Simulation summary

Ge3HfTi2O9 (space group P4mm)
functional: DFT (LDA)
me*: 1.11 m_0

In3GaSe3S, 2D sheet, under an in-plane biaxial strain of +0.75%
functional: DFT (LDA)
remark: doubtful
hole conductivity effective mass (directional harmonic mean): 2.869 m_0

AlN (space group P-6m2), started as P-6m2
functional: r2SCAN+rVV10
theoretical energy gap: 2.41 eV
measured: AlN (wurtzite, P63mc): band gap 6.2 eV (300 K, direct)

cubic SrRuO3 (space group Pm-3m)
functional: DFT-PBEsol
remark: not the ground state
electronic density of states near the Fermi level (within about 0.2 eV): 0.557 states/eV per atom
near-EF spin polarization: 6.96 %
maximum local spin moment: 1.067 μ_B
measured: SrRuO3 (Pnma): ordered moment 1.4 μB (for Ru, neutron powder diffraction)

rutile GeO2 (space group P42/mnm, tetragonal), (001) plane strained biaxially by -0.5%
functional: GW (G₀W₀@PBE)
theoretical energy gap: 3.70 eV
measured: unstrained GeO2 (rutile, P42/mnm): band gap 4.68 eV

Pb2HfTiO6 (lead hafnium titanium oxide) (space group Amm2, orthorhombic)
functional: MACE-MPA-0 (machine-learned potential)
VRH shear modulus G: 31.52 GPa
Young's modulus E in the Hill approximation: 86.59 GPa

La2RuAlO6 (space group P4/mmm)
functional: DFT-r2SCAN
total magnetic moment per atom: 0.10 μB/atom

Pd2Ni2SiGe3 (space group Pm)
functional: DFT-PBEsol
minimum first-shell coordination distance d_min of Pd: 2.374 Å
distance from palladium to the furthest atom in its first coordination sphere: 2.884 Å

ordered In0.5Al0.5N (space group P3m1, trigonal)
functional: PET-MAD-S 1.6 (machine-learned potential)
mean atomic volume: 12.9 Å³/atom

GeSi14C (space group P3m1, trigonal), uniaxial strain ε = +0.8% along [11-20]
functional: DFT-PBEsol
unit cell dimension a: 3.749 Å
unit-cell parameter c: 24.88 Å
D_calc: 2.607 g/cm³
mean NN distance: 2.267 Å
minimum first-shell coordination distance d_min of Si: 1.927 Å
distance from silicon to the furthest atom in its first coordination sphere: 2.396 Å

Ga3Al2InSb6 (gallium aluminum indium antimonide) (space group Cm, monoclinic), uniaxial strain ε = -1.6% along [100]
functional: DFT-PBEsol
theoretical energy gap: 0.00 eV

ScPb2NbO6 (space group Pmm2)
functional: MS2
mean atomic volume: 13.8 Å³/atom

CdPb3O4 (cadmium lead oxide) (space group P4mm, tetragonal), keeping the CdSn3O4 lattice
functional: PBE+D3(BJ)
mean NN distance: 2.255 Å
Pb-site bond length averaged over the 4 nearest neighbours: 2.305 Å

W2MoSi6 (tungsten molybdenum silicide) (space group C2/m, monoclinic), (001) plane strained biaxially by +1%
functional: MACE-MPA-0 (machine-learned potential)
mean atomic volume: 13.7 Å³/atom

CoRuNi2Ge4 (cobalt ruthenium nickel germanide) (space group Pm, monoclinic), uniaxial strain ε = -1.2% along [010]
functional: DFT-PBEsol
distance from cobalt to the furthest atom in its first coordination sphere: 2.570 Å
avg. transverse strain εT: 0.430 %

Y6ScGaN8 (space group C2/m)
functional: DFT-r2SCAN
theoretical energy gap: 0.70 eV

YSc4N5 (yttrium scandium nitride) (space group I4/m, tetragonal)
functional: PET-OMAD-S+D3(BJ) (machine-learned potential)
mean atomic volume: 11.5 Å³/atom

MnPbSTe (space group R3m, rhombohedral)
functional: DFT-PBEsol
remark: not the ground state
maximum local spin moment: 4.202 μ_B

CdMnTe2 (cadmium manganese telluride) (space group R3m, rhombohedral)
functional: DFT-PBEsol
remark: not the ground state
maximum local spin moment: 4.254 μ_B

La2ScAlO6 (lanthanum scandium aluminum oxide) (space group Fm-3m, cubic)
functional: DFT-r2SCAN
me*: 0.61 m_0

FeNiB (space group Ima2)
functional: LDA (VWN)
total magnetic moment per atom: 0.63 μB/atom

Pb2SnTiO6 (lead tin titanium oxide) (space group P4/mmm, tetragonal), P = 6 GPa
functional: DFT-PBEsol
unit cell dimension a: 3.967 Å
unit-cell parameter c: 7.886 Å
D_calc: 9.058 g/cm³
mean NN distance: 2.110 Å
minimum first-shell coordination distance d_min of O: 1.900 Å
distance from oxygen to the furthest atom in its first coordination sphere: 2.043 Å

NaLiSe (space group P4/nmm)
functional: DFT (LDA)
VRH shear modulus G: 20.52 GPa
Young's modulus E in the Hill approximation: 50.75 GPa
elastic modulus C11: 56.51 GPa
elastic modulus C12: 19.73 GPa
elastic modulus C13: 18.78 GPa

RuNiGe2 (ruthenium nickel germanide) (space group P21, monoclinic), (010) plane strained biaxially by -3%
functional: AM05
remark: doubtful
electronic density of states near the Fermi level (within about 0.2 eV): 0.177 states/eV per atom